scandium barium tantalum oxide (ScBa2TaO6) in Amm2, orthorhombic
functional: PBE
remark: doubtful: it includes the strain energy of another functional's geometry
energy of formation: -3.28 eV/atom

VMoSe3Te in P3m1, trigonal
functional: rev-vdW-DF2
net moment: 0.14 μB/atom

scandium aluminum oxide (ScAlO3) in R3c, rhombohedral
functional: GW (G0W0@PBE)
calculated band gap: 7.36 eV

Ni-Au-Sn compound NiAu2Sn in F-43m, cubic
functional: RPBE
remark: doubtful: it includes the strain energy of another functional's geometry
energy of formation: 0.04 eV/atom

manganese iron arsenide (MnFeAs) in P4/nmm, tetragonal, +0.5% isotropic strain within the (001) plane
functional: PBEsol
volume: 12.9 Å³/atom
lab value: unstrained MnFeAs (P4/nmm): volume 14.00 Å³/atom (diffraction)

WS2 in P63/mmc, at 3 GPa
functional: GFN1-xTB (tight binding)
enthalpy relative to the R3m structure: 3.67 meV/atom

indium gallium aluminum phosphide (InGa3Al2P6) in Pm, monoclinic
functional: PBE
lattice constant a: 5.571 Å
lattice constant b: 3.942 Å
lattice constant c: 11.86 Å
density: 3.596 g/cm³
mean distance to the nearest neighbour: 2.396 Å
β of the conventional cell: 90.03 °

strontium cobalt tungsten sulfide (Sr2CoWS6) in Fm-3m, cubic, at 4 GPa
functional: PBE
volume: 19.8 Å³/atom

Cr2SbCl in R-3m, rhombohedral
functional: PET-OMat-S (machine-learned potential)
remark: without LO-TO splitting
top optical phonon: 172 cm-1

indium aluminum antimonide (In2AlSb3) in P3m1, trigonal
functional: SevenNet-0 (machine-learned potential)
volume: 34.3 Å³/atom

manganese phosphide (MnP) in P6_3/mmc, hexagonal
functional: PBE
volume: 13.0 Å³/atom
lab value: MnP (Pnma): volume 12.34 Å³/atom (diffraction)

PdSi in P213, on the lattice of NiSi
functional: PBE
density of states within about 0.2 eV of the Fermi level: 0.303 states/eV per atom